Ca$_{2}$Au$_{3}$Si in R$\bar{3}$m, on the lattice of Ca2Pd3Si; PBEsol; lowest optical phonon at the zone centre (negative if imaginary): 50.46 cm⁻¹
Sn$_{2}$PtSSe$_{5}$ in P3m1, at 6 GPa; rVV10 (remark: without LO-TO splitting); highest zone-center phonon: 290 cm-1
LaScGe2 in Amm2; PBEsol; bulk modulus: 79 GPa
Sr$_{4}$SiGeO$_{8}$ in F222, +1.5% shear strain between [100] and [001]; PBEsol; energy relative to the unstrained cell: 0.298 meV/atom; shear stress: 0.415 GPa
SrAlGaB$_{2}$O$_{7}$ in R3; MACE-MPA-0 (machine-learned potential); lowest optical phonon at the zone centre (negative if imaginary): 34.98 cm⁻¹
MgPt2Ga in I4/mmm; PET-OMat-S (machine-learned potential) (remark: without LO-TO splitting); highest zone-center phonon: 292 cm-1
TiRh2Zn in Pmmm; rev-vdW-DF2; density of states within about 0.2 eV of the Fermi level: 0.297 states/eV per atom; mean Fermi velocity: 2.377 10⁵ m/s
lime (CaO); PET-OMAD-S (machine-learned potential); longitudinal speed of sound in a polycrystal: 7.839 km/s; transverse speed of sound in a polycrystal: 4.705 km/s; elastic Debye temperature: 650.2 K [lab value: longitudinal speed of sound = 8.118 km/s (rock salt, 298 K, Hill average of single-crystal constants, ultrasonic pulse), transverse speed of sound = 4.905 km/s (300 K, isotropic average from elastic moduli), Debye temperature = 673 K (rock salt, 298 K, from elastic constants, Hill average, pulse ultrasonics)]
La4AsPBr4 in C2/m; r²SCAN+D3(BJ)-ATM; formation energy: -2.19 eV/atom
SnBi$_{2}$Te$_{4}$ in R$\bar{3}$m; LDA (remark: without LO-TO splitting); highest zone-center phonon: 141 cm-1 [lab value: highest zone-centre phonon = 131 cm⁻¹ (single crystal, Raman at 514 nm)]
ordered Ba$_{0.375}$Sr$_{0.625}$Si$_{2}$ in Pm; r²SCAN+D3(BJ) (remark: doubtful); mean electronic relative permittivity: 11.15; long-wavelength refractive index (mean over directions): 3.339
Rb$_{4}$Au$_{4}$SeS$_{3}$ in Imm2; r²SCAN50 (remark: doubtful: it includes the strain energy of another functional's geometry); energy of mixing from RbAuS and RbAuSe in the Cmcm structure: 1.418 meV/atom